| Compound | Space group | Case | Method | Calculated band gap [eV] | experiment |
|---|---|---|---|---|---|
| hexagonal Ge6Ni6Y | P6/mmm | (10-11) surface, 7.7-Å-thick slab | HISS | 0.0 | - |
| TiF | R-3m | - | MS-PBEl | 0.0 | - |
| trigonal Au2MgYZn2 | P-3m1 | (11-20) surface, 6.7-Å-thick slab | HSEsol | 0.0 | - |
| CdI2-type silicon disulfide | P-3m1 | atomically thin sheet, thickness of 3 layers | rMS-RPBEl | 1.8 | - |
| cubic Rh4ScTe4Y3 | P-43m | - | evGW0@r2SCAN | 0.7 | - |
| cubic CuMgNiY | F-43m | (110) surface, 9.2-Å-thick slab | r2SCAN+rVV10 | 0.0 | - |
| orthorhombic Ag4CuLi | Amm2 | - | HISS | 0.0 | - |
| EuRhAl4Ge2 | P4/mmm | - | DFT-PBEsol | 0.0 | - |
| anti-CdCl2-type diyttrium carbide | - | (11-20) surface, 5.3-Å-thick slab | DFT-r2SCAN | 0.0 | bulk Y2C (R-3m): band gap 0 eV (metallic, no gap) |
| CsGaSe2 | C2/c | - | DFT-HSE06 | 3.5 | - |
| Y5PtSe4 | I4/mmm | - | SOGGA | 0.0 | - |
| monoclinic AlIn2Sr2 | C2/m | (001) surface, 10.5-Å-thick slab | OFR2 | 0.0 | - |
| orthorhombic AsCdGeP | I212121 | - | r2SCANh | 1.1 | - |
| CuCoS2 | R-3m | (11-20) surface, 8.3 Å film | DFT-HSE06 | 1.3 | - |
| ζ-Fe2N-type CV2 | - | - | HSEsol | 0.0 | VC0.5 (alloy, orthorhombic, Pbcn): band gap 0 eV (a metal, no gap) |
| A15 Nb3Ga | Pm-3n | - | DFT-HSE06 | 0.0 | band gap 0 eV (A15, a metal, no gap) |
| orthorhombic Ge4Nb2TaTi3 | Amm2 | - | DFT-PBEsol | 0.0 | - |
| orthorhombic BrCs4F3 | Pmmm | - | DFT (LDA) | 4.3 | - |
| MgSO4 | I41/amd | (110) surface, 11.6 Å film | DFT (LDA) | 5.2 | - |
| monoclinic AuMg2Pd3Zn10 | Cm | - | DFT-HSE06 | 0.0 | - |
| CaHOF | Pmn21 | - | HISS | 7.9 | - |
| Pd8SbP2 | C2/m | - | DFT-HSE06 | 0.0 | - |
| 3C-IrO3Sr | - | (100) surface, 5.6-Å-thick slab | r2SCAN+SOC | 0.0 | bulk IrO3Sr (Pnma): band gap 0 eV (a metal, no gap) |
| orthorhombic AsSb7Sc6Y2 | Imm2 | - | DFT-r2SCAN | 0.0 | - |